DFT results

We ran r2SCAN+rVV10 on Bi1 O4 Se1 Y1 Zr1 (space group R3m, rhombohedral) and found that its volume is 15.2 Å³/atom.
When As1 Hf2 In1 Pt2 (space group I-42d, tetragonal) is calculated with r2SCAN, the volume is 20.4 Å³/atom.
We ran r2SCAN on Bi1 In1 Ni2 Th2 (space group R3m, rhombohedral) and found that its volume is 24.1 Å³/atom.
We ran vdW-DF3-opt2 on Al2 Ge1 Na2 Sb1 (space group P4mm, tetragonal) and found that its volume is 23.9 Å³/atom.
When AgPdAuO4 (space group P2/m) is calculated with r2SCAN, the volume is 15.8 Å³/atom.
When Ba1 Ge1 N2 (space group Cmce, orthorhombic) is calculated with r2SCAN, the volume is 16.6 Å³/atom.
When (NO)(PF6) (space group P1) is calculated with r2SCAN+rVV10, the volume is 11.3 Å³/atom.
When As1 P5 Si2 W2 (space group P3m1, trigonal) is calculated with rev-vdW-DF2, the volume is 18.4 Å³/atom.
We ran r2SCAN+rVV10 on Au2 P2 Pb1 (space group Cmcm, orthorhombic) and found that its volume is 20.8 Å³/atom. When it is measured, the volume is 20.64 Å³/atom (diffraction).
We ran r2SCAN+U on Cu3 O4 V1 (space group C2, monoclinic) and found that its volume is 11.7 Å³/atom.
When Bi1 La1 Te3 Y3 (space group Pm-3m, cubic) is calculated with r2SCAN, the volume is 31.2 Å³/atom.
When ordered Hf₀.₅Ti₀.₅B (space group Pmc2₁, orthorhombic) is calculated with r2SCAN, the volume is 11.8 Å³/atom.
When Nb3 O6 V1 (space group C222₁, orthorhombic) is calculated with r2SCAN+U, the volume is 11.5 Å³/atom.
We ran r2SCAN on Y6Al2O (space group Fm-3m) and found that its volume is 24.3 Å³/atom.
We ran r2SCAN+rVV10 on Bi2 Ta3 Te5 (space group I-43m, cubic) and found that its volume is 24.5 Å³/atom.
We ran r2SCAN+rVV10 on Bi1 Ga2 Ge4 Sb1 Te12 (space group P1, triclinic) and found that its volume is 31.2 Å³/atom.